When rhombohedral Bi2MgSrLi5Sb (R3m) (temperature: 300) is calculated with r²SCAN+rVV10, the highest principal lattice thermal conductivity (LTC) at 300 K from an r2SCAN phonon BTE calculation is 1.75 W m-1 K-1, the Tr(κ_L)/3 of the isotopically pure material at 300 K (BTE, r2SCAN functional) is 1.55 W m-1 K-1, the 4-phonon to total scattering rate ratio for heat-carrying modes (phonon BTE, r2SCAN, 300 K) is 18.6 %, the phonon MFP at 50% of cumulative κ_L at 300 K from the Boltzmann transport equation with r2SCAN is 25.3 nm, the lattice thermal conductivity along the a axis at 300 K from the Boltzmann transport equation with r2SCAN is 1.75 W m-1 K-1 and the r2SCAN lattice thermal conductivity κ_L in the b direction at 300 K from the phonon Boltzmann equation is 1.75 W m-1 K-1. We ran HSE06 on cubic PtSiS (P213) (temperature: 300) and found that its largest principal value of the lattice thermal conductivity tensor at 300 K (HSE06, phonon BTE) is 46.90 W m-1 K-1, its mean phonon thermal conductivity κ_ph at 300 K for isotopically pure material (Boltzmann transport, HSE06) is 48.28 W m-1 K-1, its Γ_4ph/Γ_total of heat-carrying modes (300 K, BTE, HSE06) is 3.1 %, its phonon mean-free-path at a normalised accumulated thermal conductivity of 0.5 at 300 K (Peierls–Boltzmann equation, HSE06) is 262.2 nm, its κ_L along a at 300 K (HSE06, BTE) is 46.90 W m-1 K-1 and its κ_L along b at 300 K (BTE, HSE06) is 46.90 W m-1 K-1. When rhombohedral TiO2 (R-3) is calculated with HSE06+D3, the cell volume per atom is 12 Å3/atom. In the lab, TiO2 (P42/mnm) shows a volume of 10.39 Å³/atom (300 K, diffraction). When the (01-15) surface of rhombohedral Sn4As (R-3m) is calculated with r2SCAN, the surface energy is 0.3 J/m2. We ran Boltzmann equation in r²SCAN on orthorhombic TiGe3O8 (Cmmm) (temperature: 300) and found that its r2SCAN direction-averaged lattice thermal conductivity κ_L at 300 K is 23.6 W m-1 K-1, its lowest directional κ_L at 300 K (r2SCAN, phonon BTE) is 20.66 W m-1 K-1, its lattice thermal conductivity anisotropy ratio κ_max/κ_min at 300 K (BTE, r2SCAN) is 1.42, its average frequency-normalised phonon linewidth at 300 K (Boltzmann transport, r2SCAN) is 1.42 % and its fraction of the phonon thermal conductivity carried by interband tunneling at 300 K (r2SCAN BTE) is 2.67 %. When Ge2Te3 (R-3m) is calculated with r²SCAN+rVV10, from the Fermi surface, the ⟨ħω_p⟩ is 4.35 eV. We ran r²SCAN+U on monoclinic NbFeO4 (C2/m) and found that its bulk modulus B_0 is 177 GPa. We ran r²SCAN+rVV10 on rhombohedral Pt3Te8 (R-3) and found that its cell volume per atom is 25 Å3/atom. When half-Heusler LiMgSb (F-43m) is calculated with r²SCAN+rVV10, the cell volume per atom is 24 Å3/atom. We ran linear response in r²SCAN on C49 TiSi2 (spin-orbit: if heavy) and found that its total EPC strength is 0.20. We ran r2SCAN on Hf2SnO6 (Pbcn) and found that its cell volume per atom is 12 Å3/atom. When chalcopyrite ZnGeN2 (temperature: 300) is calculated with Boltzmann equation in r²SCAN, the direction-averaged lattice contribution to the thermal conductivity at 300 K from Boltzmann transport theory at the r2SCAN level is 64.18 W m-1 K-1, the lattice thermal conductivity along the least conductive direction at 300 K (r2SCAN) is 61.6 W m-1 K-1, the lattice thermal conductivity anisotropy ratio κ_max/κ_min at 300 K (BTE, r2SCAN) is 1.13, the average frequency-normalised phonon linewidth at 300 K (Boltzmann transport, r2SCAN) is 0.65 % and the fraction of the phonon thermal conductivity carried by interband tunneling at 300 K (r2SCAN BTE) is 0.51 %.